Compound & Space group & Case & observed & Method & Remark & Result \\
\hline
Co7Al & Fm-3m & Ga_Co (next to 12 Co), 1 in 28 & - & r2SCAN & - & a-axis lattice constant 7.106 Å; mean distance between the dopant and its 12 nearest neighbours 2.541 Å; volumetric strain based on volume per atom 0.953 % \\
Hf2MnRh & P4/mmm & Fe substituting for Mn, 1 in 8 & - & r2SCAN & - & a-axis lattice constant 3.193 Å; lattice constant c 6.381 Å; mean distance between the dopant and its 8 nearest neighbours 2.730 Å; volumetric strain based on volume per atom -0.009 % \\
Hf3Si & Pm-3n & Ge_Si, 25% Ge & - & r2SCAN & - & a-axis lattice constant 5.385 Å; mean distance between the dopant and its 12 nearest neighbours 3.049 Å; volumetric strain based on volume per atom 0.774 % \\
BeLa3AlS7 & P6_3 & Ge_Al, 1 in 4 & - & HSE06 & - & a-axis lattice constant 10.16 Å; lattice constant c 6.030 Å; mean distance between the dopant and its 6 nearest neighbours 2.514 Å; volumetric strain based on volume per atom 0.579 % \\
LaAuCuGa2 & Cmme & Li_Au, 1 in 6 & - & r2SCAN & - & a-axis lattice constant 6.142 Å; cell parameter along the b axis 6.197 Å; lattice constant c 10.21 Å; mean distance between the dopant and its 4 nearest neighbours 2.657 Å; volumetric strain based on volume per atom -0.253 % \\
Hf2TiSe3Te3 & P3m1 & I_Te (site 1 of 3), 1 in 12 & - & r²SCAN+D3(BJ) & - & a-axis lattice constant 3.786 Å; lattice constant c 19.48 Å; mean distance between the dopant and its 3 nearest neighbours 2.941 Å; volumetric strain based on volume per atom -0.068 % \\
Pt3Au2Cu4 & C2/m & - & - & r2SCAN & - & a-axis lattice constant 8.297 Å; cell parameter along the b axis 3.928 Å; lattice constant c 8.081 Å \\
HfZr2 & P-62m & Mn substituting for Zr (next to 6 Hf and 6 Zr), 1 in 24 & - & r2SCAN & - & a-axis lattice constant 5.578 Å; lattice constant c 5.104 Å; mean distance between the dopant and its 12 nearest neighbours 3.154 Å; volumetric strain based on volume per atom -0.876 % \\
ordered Zr0.75Ti0.25N & C2/m & - & - & r2SCAN & - & a-axis lattice constant 10.57 Å; cell parameter along the b axis 3.190 Å; lattice constant c 5.526 Å; lattice parameter β (conventional cell) 99.99 deg \\
ErMnO3 & Pnma & - & a = 5.792 Å (3.6 K, neutron powder diffraction, on the paper's own axes); ErMnO3 (hexagonal, P63cm): density = 7.282 g/cm³ (X-ray diffraction) & PBEsol & - & a-axis lattice constant 5.470 Å; cell parameter along the b axis 7.459 Å; lattice constant c 5.202 Å; theoretical density 8.455 g/cm³; average distance from each atom to its closest neighbor 2.004 Å; minimum interatomic distance 1.931 Å \\
RbAg3Se2 & P-3m1 & As substituting for Se, 1 in 12 & - & r2SCAN & - & a-axis lattice constant 5.827 Å; lattice constant c 6.381 Å; mean distance between the dopant and its 3 nearest neighbours 2.504 Å; volumetric strain based on volume per atom -0.317 % \\
LiVF6 & C2/m & O_F (site 2 of 2), 2.78% O & - & PBEsol & - & a-axis lattice constant 9.219 Å; cell parameter along the b axis 5.391 Å; lattice constant c 5.336 Å; mean distance between the dopant and the closest atom 1.782 Å; volumetric strain based on volume per atom 0.299 % \\
bismuth oxyselenide (Bi2O2Se) & I4/mmm & - & a = 3.88, c = 12.16 Å (tetragonal layered) & r2SCAN & - & a-axis lattice constant 3.893 Å; lattice constant c 12.29 Å \\
In5GaSb6 & P1 & Sn_In (site 2 of 3), 1 in 15 & - & PBEsol & - & a-axis lattice constant 6.469 Å; cell parameter along the b axis 7.888 Å; lattice constant c 9.174 Å; mean distance between the dopant and its 4 nearest neighbours 2.858 Å; volumetric strain based on volume per atom 0.717 % \\
Ba4SrInGa5 & P-6m2 & - & - & r2SCAN & - & a-axis lattice constant 6.009 Å; lattice constant c 10.87 Å \\
Sc4C2SbTe & P-6m2 & - & - & r2SCAN & - & a-axis lattice constant 3.494 Å; lattice constant c 13.70 Å \\
paramontroseite vanadium dioxide & - & Si_V, 1 in 8 & - & r2SCAN & - & a-axis lattice constant 9.187 Å; cell parameter along the b axis 2.825 Å; lattice constant c 4.767 Å; mean distance between the dopant and its 6 nearest neighbours 1.796 Å; volumetric strain based on volume per atom -2.276 % \\
RuRh3Al4 & Pmmm & - & - & r2SCAN & - & a-axis lattice constant 2.986 Å; cell parameter along the b axis 4.200 Å; lattice constant c 8.406 Å \\
Rb2PdN2O4Cl2 & Cmce & - & a = 15.123, b = 7.75, c = 7.776 Å (diffraction, on the paper's own axes) & r2SCAN & - & a-axis lattice constant 15.18 Å; cell parameter along the b axis 7.639 Å; lattice constant c 7.778 Å \\
MgPb3S3Se & Cm & - & - & HSE06 & - & a-axis lattice constant 13.75 Å; cell parameter along the b axis 4.113 Å; lattice constant c 7.255 Å; theoretical density 6.763 g/cm³; average distance from each atom to its closest neighbor 2.766 Å; lattice parameter β (conventional cell) 100.6 deg \\
Ba2Ru7O18 & P-1 & Au_Ru (site 4 of 4), 1 in 7 & - & r2SCAN & doubtful & a-axis lattice constant 6.873 Å; cell parameter along the b axis 7.171 Å; lattice constant c 7.451 Å; mean distance between the dopant and its 6 nearest neighbours 2.137 Å; volumetric strain based on volume per atom 2.204 % \\
ordered Cd0.375Zn0.625O & P3m1 & Al_Zn (site 5 of 5), 1 in 15 & - & r2SCAN & - & a-axis lattice constant 3.335 Å; lattice constant c 22.06 Å; mean distance between the dopant and its 4 nearest neighbours 1.808 Å; volumetric strain based on volume per atom -0.566 % \\
niobium (Nb) & - & Ba_Nb, 6.25% Ba & - & r2SCAN & - & a-axis lattice constant 3.344 Å; mean distance between the dopant and its 8 nearest neighbours 2.983 Å; volumetric strain based on volume per atom 3.856 % \\
Cd4SSe2Te & Amm2 & N_S, 1 in 4 & - & r2SCAN & - & a-axis lattice constant 4.243 Å; cell parameter along the b axis 8.720 Å; lattice constant c 12.34 Å; mean distance between the dopant and its 4 nearest neighbours 2.178 Å; volumetric strain based on volume per atom -3.096 % \\
Li7TaO6 & R3 & Zn_Li (site 2 of 3), 1 in 14 & - & HSE06 & - & a-axis lattice constant 5.586 Å; lattice constant c 15.07 Å; mean distance between the dopant and its 4 nearest neighbours 2.158 Å; volumetric strain based on volume per atom 4.907 % \\
Ti2V2Cu & Fmmm & - & - & r2SCAN & - & a-axis lattice constant 4.308 Å; cell parameter along the b axis 4.304 Å; lattice constant c 15.47 Å; theoretical density 6.046 g/cm³; average distance from each atom to its closest neighbor 2.623 Å; mean nearest-neighbour (NN) distance of copper for a coordination number of 8 2.680 Å \\
Ag3SnSe3 & R-3 & Ga_Sn, 1 in 4 & - & r2SCAN & - & a-axis lattice constant 7.281 Å; lattice constant c 21.53 Å; mean distance between the dopant and its 6 nearest neighbours 2.696 Å; volumetric strain based on volume per atom -1.073 % \\
Zr3Ni4Bi2Sb2 & Fmm2 & Lu_Zr (site 2 of 2), 1 in 9 & - & r2SCAN & - & a-axis lattice constant 8.667 Å; cell parameter along the b axis 8.651 Å; lattice constant c 12.28 Å; mean distance between the dopant and its 4 nearest neighbours 2.665 Å; volumetric strain based on volume per atom 0.690 % \\
Ca2IrPdN2 & Pmmm & - & - & r2SCAN & - & a-axis lattice constant 3.703 Å; cell parameter along the b axis 3.850 Å; lattice constant c 7.043 Å; theoretical density 6.728 g/cm³; average distance from each atom to its closest neighbor 2.105 Å; mean nearest-neighbour (NN) distance of palladium for a coordination number of 2 1.925 Å \\
sodium metathioborate (NaBS2) & R-3c & Pb_Na, 16.7% Pb & - & r2SCAN & - & a-axis lattice constant 15.08 Å; lattice constant c 7.532 Å; mean distance between the dopant and its 6 nearest neighbours 3.050 Å; volumetric strain based on volume per atom 1.301 % \\
Ta2NbVN4 & P-6m2 & C_N (next to 3 Ta and 3 V), 1 in 16 & - & r2SCAN & - & a-axis lattice constant 2.909 Å; lattice constant c 11.27 Å; mean distance between the dopant and its 6 nearest neighbours 2.165 Å; volumetric strain based on volume per atom 0.342 % \\
Pt3In8Ga & Pm-3m & Al_Pt, 1 in 6 & - & r2SCAN & - & a-axis lattice constant 6.487 Å; mean distance between the dopant and its 8 nearest neighbours 2.879 Å; volumetric strain based on volume per atom 2.012 % \\